First-principles data

Calculations on α-sodium manganese dioxide in C2/m, monoclinic (double counting: following, kelvin: 600) with PBEsol+DMFT at 600 K yield a magnetic-ion contribution to the states at the poorer edge of the DMFT gap (0 if there is no gap or a wide band sets it) of 54 % and a DMFT average long-lived local moment per Mn atom of 3.9 Bohr magnetons. With r2SCAN+rVV10, we obtain for chromium diphosphide in C2/m, monoclinic a ΔHf of -0.39 eV per atom. Calculations on arsenic(III) iodide in Fdd2, orthorhombic with r2SCAN+D4 yield a net magnetization of 0.00 μ_B/atom. With HSE06, we obtain for Ba2AcBiO6 in Pc a calculated smallest direct gap of 3.84 eV. Calculations on Ba2ThO4 in Cmce with r2SCAN yield a crystal density of 6.77 g cm⁻³, an energy relative to the most stable decomposition products of 35 meV per atom and a cohesive energy of the solid of 6.40 eV per atom. With r2SCAN, we obtain for Tl in Im-3m a V/N of 30.1 Å3/atom. Experimentally, it has a volume of 29.25 Å³/atom (diffraction). With r2SCAN, we obtain for Lu2Ru3Si in R-3m a ΔHf of -0.59 eV per atom. With r2SCAN, we obtain for RbMn₂(PO₄)₂ in P1̄, triclinic a crystal density of 3.53 g cm⁻³ and a cohesive energy of the solid of 5.12 eV per atom.